1. ordered InAlAs0.5P0.5Bi (space group Cmm2, no. 35): PBE (remark: doubtful: it includes the strain energy of another functional's geometry) energy of mixing from InAlAsBi and InAlPBi in the Pmm2 structure 0.606 meV/atom
2. cuprous oxide (space group Pn-3m, no. 224), N_O defect, 1 in 8: PBEsol calculated widest gap near the Fermi level 0.530 eV, calculated gap between filled and empty levels 0.000 eV [experimental value: undoped Cu2O (cuprite, Pn-3m): band gap 2.17 eV (single crystal, 1.2 K, optical absorption)]
3. LiPO2H2 (space group C2/m, no. 12): LDA (remark: doubtful: it includes the strain energy of another functional's geometry) formation energy -1.57 eV per atom
4. MoSSe, As substituting for S in a sheet, 14.3% As: PBEsol (remark: doubtful) work function 5.29 eV
5. Sc2AlGaSiO8 (space group Cm, no. 8): PBEsol (remark: doubtful) hole mass (harmonic mean over directions) 2.251 m_e
6. rhombohedral lanthanum oxyfluoride (space group R-3m, no. 166), V_F^{0} defect, 24-atom cell: r²SCAN mean outward shift of the defect site's first shell of neighbours -0.009 Å, largest shift of a host atom 0.024 Å
7. alpha-quartz germanium dioxide: PBEsol volume 13.6 Å³ per atom [experimental value: volume 13.53 Å³/atom (diffraction)]
8. Mo3Se2S4, two-dimensional structure: RPBE ionization potential 5.57 eV
9. SnGe2C (space group R3m, no. 160), Ga_Ge defect (next to 3 Ge and 1 Sn), 1 in 14: PBEsol density of states within about 0.4 eV of the Fermi level 0.111 states/eV per atom
10. FeW3 (space group Fm-3m, no. 225): EAM (force field) (remark: without LO-TO splitting) highest zone-center phonon frequency 228 cm⁻¹
11. NdMn6Si6 (space group P6/mmm): PBE (remark: doubtful) net magnetic moment 0.52 μB per atom
12. wurtzite Si0.5Ge0.5(10-10) surface (space group P6_3mc, no. 186), 16.9 Å film, hydrogen-capped: PBEsol surface energy relative to the bulk and H2 molecules 0.248 J/m²
13. Al2Ga4PN5 (space group P1): SevenNet-l3i5 (machine-learned potential) formation energy -0.59 eV per atom
14. ordered Hf0.5Zr0.5TaNbVC4 (space group R3m, no. 160): SevenNet-0 (machine-learned potential) shear modulus (Hill average) 108.6 GPa, Young's modulus (Hill average) 288.6 GPa, elastic constant C11 417.2 GPa, elastic constant C12 202.0 GPa, elastic constant C13 222.6 GPa, elastic constant C33 396.4 GPa
15. ordered Cd0.5Zn0.5O(11-20) surface (space group P3m1, no. 156), 6.9 Å film: PBE calculated band gap 0.92 eV
16. wurtzite GaN (space group P63mc), Cd substituting for Ga, 1 in 18: PBEsol lattice constant a 3.198 Å, lattice constant c 5.230 Å, mean distance from the doped site to its 4 nearest neighbours 2.173 Å, change in volume per atom 1.972 %